compound; symmetry; case; theory; remark; result; measured
NiSi; P6_3/mmc; starting from the wurtzite structure; RPBE; -; heat of formation 0.07 eV per atom; NiSi (Pnma): formation enthalpy = -20.5 kcal/mol, or -0.444 eV/atom (298 K)
ordered SrHf0.5Ti0.5O3; Pmm2; under biaxial strain of +1.5% in the (001) plane; MACE-MPA-0 (machine-learned potential); -; atomic volume 13.7 Å^3/atom; -
Cd2Co3Cu3N2; P-4m2; under biaxial strain of +0.8% in the (001) plane; HSE03; -; max. atomic spin moment m_s 1.656 μ_B; -
AlB3N2P2; Cm; -; vdW-DF2; -; calculated E_g 1.27 eV; -
O9Pb3Ti2Zr; Pm; -; PBEsol; doubtful; longest Ti–X distance (X = first-shell neighbor) 2.243 Å; -
GeSi8Sn3; Cm; -; PBEsol; -; atomic volume 23.4 Å^3/atom; -
Mo; Im-3m; at 3 GPa; MEAM (force field); -; atomic volume 15.4 Å^3/atom; Mo (Im-3m) at ambient pressure: volume = 15.57 Å³/atom (diffraction)
AgCoCuIr; P3m1; -; PBE; -; atomic volume 14.0 Å^3/atom; -
BiFe3GaY; P-6m2; with the lattice vectors of YRu3GaBi; PBEsol; -; calculated E_g 0.00 eV; -
O2Si; Fddd; [100] axis strained uniaxially by -0.5%; PBEsol; -; "a-axis lattice constant 4.715 Å; unit-cell parameter b 9.487 Å; lattice parameter c 14.84 Å; D_calc 2.405 g/cm^3; avg. NN distance r_NN 1.616 Å; distance from oxygen to the closest atom in its first coordination shell 1.610 Å"; unstrained O2Si (amorphous, fused quartz fiber): density = 2.2 g/cm³
AgBiIN; Pm; at p = 1.5 GPa; PET-OMat-S (machine-learned potential); -; atomic volume 24.3 Å^3/atom; -
SiSn; Pmma; -; PBE; doubtful; density of states within about 0.2 eV of the Fermi energy 0.065 states/eV per atom; -
GeNi2O4; Fd-3m; under biaxial strain of +1.5% in the (001) plane; mBJ; -; net magnetic moment μ 0.57 μB/atom; -
bcc Ag; -; -; PBE; doubtful; energy relative to fcc 24.43 meV per atom; -
F2Ge; Pnma; under biaxial strain of -1.5% in the (001) plane; PBE+D3(BJ); -; "longest Ge–X distance (X = first-shell neighbor) 1.988 Å; out-of-plane strain normal to (001) 1.328 %"; -
ordered PbHf0.5Zr0.5O3; R3m; +1% strain along [11-20], no Poisson relaxation; PBEsol; -; "strain energy per atom 0.910 meV per atom; σ_uniaxial (tensile > 0) 2.423 GPa"; -
Ge2S5SbSc; -; two-dimensional structure, +1% in-plane biaxial strain; PBEsol; -; "strain energy per atom 1.610 meV per atom; avg. in-plane σ_2D (tension > 0) 1.828 N/m"; -
clinoenstatite (MgSiO3); P21/c; +1.6% biaxial strain in the (010) plane; r²SCAN; -; "a-axis lattice constant 9.525 Å; unit-cell parameter b 8.709 Å; lattice parameter c 5.248 Å; D_calc 3.147 g/cm^3; avg. NN distance r_NN 1.698 Å; distance from oxygen to the closest atom in its first coordination shell 1.592 Å"; "MgSiO3 (P21/c): a = 9.607, b = 8.815, c = 5.169 Å (299 K, X-ray powder diffraction, on the paper's own axes); unstrained MgSiO3 (clinoenstatite, P21/c): density = 3.19 g/cm³ (specific gravity)"
C2Hf2NTi; P-3m1; -; PBEsol; -; "density of states within about 0.2 eV of the Fermi energy 0.179 states/eV per atom; ħω_p (directional average) 5.170 eV; free-carrier plasma energy in the ab plane 5.682 eV; unscreened plasma frequency along c 3.950 eV; direction-averaged resistivity scaling figure of merit (ρ_0λ) 14.92 10⁻¹⁶ Ω m²; basal-plane ρλ 12.38 10⁻¹⁶ Ω m²"; -
Li4Sr; P6_3/mmc; [0001] axis strained uniaxially by -1.2%; PBE; -; "density of states within about 0.4 eV of the Fermi energy 0.635 states/eV per atom; strain energy per atom 0.234 meV per atom; σ_uniaxial (tensile > 0) -0.264 GPa"; -
BC8 Si; -; under biaxial strain of +2% in the (001) plane; PET-OMAD-S (machine-learned potential); without LO-TO splitting; highest optical phonon frequency at Γ 451 cm^-1; unstrained Si (diamond cubic, Fd-3m): highest zone-centre phonon = 520 cm⁻¹ (single crystal, micro-Raman)
CdHg2Te3; C2; -; HSE06@PBE; -; calculated E_g 1.33 eV; -
Ba2TiSnO6; P4/mmm; at 9 GPa; r²SCAN; doubtful; electron effective mass 0.71 m0; -
wurtzite TeZn; -; under biaxial strain of -0.5% in the (0001) plane; PBE; -; "a-axis lattice constant 4.338 Å; lattice parameter c 7.194 Å; D_calc 5.467 g/cm^3; avg. NN distance r_NN 2.667 Å; distance from tellurium to the closest atom in its first coordination shell 2.667 Å; longest Te–X distance (X = first-shell neighbor) 2.680 Å"; "unstrained TeZn (F-43m): density = 5.6 g/cm³; unstrained TeZn (P63mc): a = 4.27, c = 6.99 Å (diffraction)"
In2La2O2SSe3; -; two-dimensional structure, with the lattice vectors of La2O2Bi2Se3S; revPBE+D3(BJ); -; workfunction 6.07 eV; -
Mo3S4Se4Ti; Pm; -; PBE+D3(BJ); -; density of states within about 0.4 eV of the Fermi energy 0.297 states/eV per atom; -
PbS4Zn3; P3m1; with the lattice vectors of CdZn3S4; PBEsol; -; lowest zone-centre optic mode frequency (negative when imaginary) -36.02 cm^-1; -
Ba2Sc2MnO6; I4/mmm; -; PBEsol; -; atomic volume 14.6 Å^3/atom; -
GeO4Zr; P-4m2; -; PBE; -; atomic volume 10.9 Å^3/atom; GeO4Zr (I41/a): volume = 10.41 Å³/atom (diffraction)
B6Ca; Pm-3m; -; PBEsol; -; atomic volume 10.1 Å^3/atom; volume = 10.21 Å³/atom (diffraction)
AsNa3; P6_3/mmc; -; HSEsol; -; calculated E_g 0.71 eV; -
O9Pb3TiZr2; Cm; -; CHGNet 0.3.0+D3(BJ) (machine-learned potential); -; atomic volume 14.1 Å^3/atom; -